We ran r2SCAN+rVV10 on rhombohedral Bi2S3 (R-3m) and found that its volume is 26.2 Å³/atom. Experimentally, Bi2S3 (Pnma) has a volume of 24.91 Å³/atom (diffraction).
We ran r²SCAN on monoclinic NbRuIn2O8 (P2/c) and found that its volume is 11.9 Å³/atom.